Formula, Symmetry, Case, Method, Result, experimental value
Al4P3Sb, Amm2, -1.2% uniaxial strain along [100], DFT-LDA, "theoretical direct gap E_g,dir 0.356 eV", -
CsKMg2As2, P4mm, -, vdW-DF2, "theoretical direct gap E_g,dir 0.736 eV", -
orthorhombic AsGa3P2, Imm2, -, B1WC, "theoretical direct gap E_g,dir 2.251 eV", -
tetragonal ordered Hg0.5Zn0.5SnSb2, I-4, at 4.5 GPa, Hartree-Fock+SOC, "theoretical direct gap E_g,dir 5.118 eV", -
GaN, R3m, at 7.5 GPa, hybrid DFT (HSE06), "theoretical direct gap E_g,dir 3.345 eV", "GaN (2H, P63mc) at ambient pressure: band gap = 3.39 eV (direct)"
monoclinic La2MgO6Si, C2/m, on the lattice of MgLa2TiO6, hybrid DFT (HSE06), "theoretical direct gap E_g,dir 5.404 eV", -
In3GaP2As2, Amm2, -, DFT (r2SCAN), "theoretical direct gap E_g,dir 0.448 eV", -
SrAg2Te2, P-3m1, -, MS1, "theoretical direct gap E_g,dir 1.098 eV", -
rhombohedral silicon monophosphide, R-3m, at 3 GPa, revPBE0, "theoretical direct gap E_g,dir 3.222 eV", SiP (Cmc21) at ambient pressure: band gap = 1.71 eV
tetragonal Hg2PbS4Zn, I-42m, on the lattice of CdHg2ZnS4, hybrid DFT (HSE06), "theoretical direct gap E_g,dir 2.439 eV", -
trigonal AlO6ScW, P-31c, -, vdW-DF3-opt1, "theoretical direct gap E_g,dir 2.804 eV", -
monoclinic InNaSTe, Cc, on the lattice of NaGaSTe, DFT (r2SCAN), "theoretical direct gap E_g,dir 2.280 eV", -
MgZn2CdTe4, Pm, -, revPBE0, "theoretical direct gap E_g,dir 2.797 eV; G_H 18.05 GPa; VRH Young's modulus 47.11 GPa; Voigt-Reuss-Hill Poisson ratio ν_VRH 0.305; polycrystalline longitudinal sound velocity 3.587 km s⁻¹; transverse sound velocity v_t of the polycrystalline aggregate 1.899 km s⁻¹", -
trigonal Ca2S3Sr, P-3m1, on the lattice of SrCa2Se3, DFT-LDA, "theoretical direct gap E_g,dir 2.971 eV", -
rhombohedral magnesium metagermanate, R32, on the lattice of MgSiO3, GW (G₀W₀@r2SCAN), "theoretical direct gap E_g,dir 7.152 eV", "unstrained MgGeO3 (Pbca): optical gap = 5.68 eV (polycrystal, 295 K, diffuse reflectance)"
rhombohedral Br6GePbTl2, R3, -, GLLB-SC, "theoretical direct gap E_g,dir 3.526 eV", -
cubic Li3Te4V, P-43m, -, hybrid DFT (HSE06), "theoretical direct gap E_g,dir 2.078 eV", -
rhombohedral CdIn2O6Zn2, R3m, +3% biaxial strain in the (11-20) plane, DSH, "theoretical direct gap E_g,dir 2.715 eV", -
tetragonal osmium tetraoxide, I-42m, at 6 GPa, N12, "theoretical direct gap E_g,dir 3.106 eV", -
triclinic ordered CsSbS0.5TeSe0.5, P1, on the lattice of Rb2Sb2STe2Se, DD-RSH-CAM, "theoretical direct gap E_g,dir 2.267 eV", -
monoclinic ordered Zn0.25Cd0.75Te0.75S0.25, Cm, -, hybrid DFT (HSE06), "theoretical direct gap E_g,dir 1.597 eV", -
trigonal ordered In0.75Al0.25As0.5Sb0.5, P3m1, -, HISS, "theoretical direct gap E_g,dir 0.398 eV", -
monoclinic ordered In0.25Ga0.25Al0.5P, Cm, -4.5% biaxial strain in the (001) plane, DFT (r2SCAN), "theoretical direct gap E_g,dir 1.734 eV", -
rhombohedral AuCl6InLi2, R3, -, DD-r2SCANH, "theoretical direct gap E_g,dir 4.720 eV", -